nickeline (NiAs) in P63/mmc, started as P63/mmc; PBEsol (remark: doubtful); avg. Fermi velocity vF 5.227 10⁵ m/s
rock-salt CeSb, +2% biaxial strain in the (001) plane; LDA; avg. Fermi velocity vF 0.580 10⁵ m/s; largest local spin magnetic moment μ_spin 1.129 μB; vs experiment: unstrained CeSb (magnetically ordered phases, Fm-3m): ordered moment = 2 μB (for Ce, quoted from earlier experiments)
tetragonal TaAs₂ in I4/mmm, on the lattice of WAs2; LDA (remark: doubtful); avg. Fermi velocity vF 4.573 10⁵ m/s
cubic CuCd in Pm3̄m; r2SCAN (remark: doubtful); avg. Fermi velocity vF 13.88 10⁵ m/s
orthorhombic ordered In₀.₇₅Ga₀.₂₅ in Cmmm, at 3 GPa; PBE (remark: doubtful); avg. Fermi velocity vF 10.62 10⁵ m/s
L1₂-ordered Pt₃Ag; RPBE (remark: doubtful); avg. Fermi velocity vF 4.011 10⁵ m/s
Li2ScTa in Pmm2, +1.5% uniaxial strain along [100], other dimensions held; PBE; avg. Fermi velocity vF 3.306 10⁵ m/s
rhombohedral AgNiPCl in R3m; PBEsol; avg. Fermi velocity vF 2.337 10⁵ m/s
orthorhombic TaSiCSn in Pmm2; PBE (remark: doubtful); avg. Fermi velocity vF 3.165 10⁵ m/s
tetragonal ScBN₂ in P4/mmm; rSCAN; avg. Fermi velocity vF 4.605 10⁵ m/s
Lu in P63/mmc, at 6 GPa; PBEsol (remark: doubtful); avg. Fermi velocity vF 3.136 10⁵ m/s
body-centered cubic Ag; PW91; avg. Fermi velocity vF 13.82 10⁵ m/s
cubic ScPd₃ in Pm3̄m, on the lattice of LaPd3; LDA; avg. Fermi velocity vF 3.642 10⁵ m/s
trigonal HfSTe in P3m1; rVV10; avg. Fermi velocity vF 3.246 10⁵ m/s
hexagonal ordered In₀.₅Al₀.₅As in P6̄m2; TPSS; avg. Fermi velocity vF 3.953 10⁵ m/s
SiGa in Pm-3m; LDA; avg. Fermi velocity vF 14.54 10⁵ m/s; relative energy E_rel (reference: I4̄m2 structure) 138.2 meV atom⁻¹
dhcp La, started as P63/mmc; LDA (remark: doubtful); avg. Fermi velocity vF 2.800 10⁵ m/s
B2 InTe; revPBE; avg. Fermi velocity vF 7.949 10⁵ m/s
rhombohedral MoAg in R3̄m; r2SCAN (remark: doubtful); avg. Fermi velocity vF 6.022 10⁵ m/s
hcp Zn, +2% uniaxial strain along [0001], other dimensions held; PBEsol (remark: doubtful); avg. Fermi velocity vF 14.51 10⁵ m/s; strain energy per atom 2.834 meV atom⁻¹
BiPb in R-3m; LDA (VWN); avg. Fermi velocity vF 13.33 10⁵ m/s
tetragonal AuBiO₂ in P4mm, on the lattice of AgBiO2; PBE+D4; avg. Fermi velocity vF 2.498 10⁵ m/s
L10 NiCu; r2SCAN; avg. Fermi velocity vF 3.224 10⁵ m/s
cubic NaBi₃ in Pm3̄m; PBEsol (remark: doubtful); avg. Fermi velocity vF 8.697 10⁵ m/s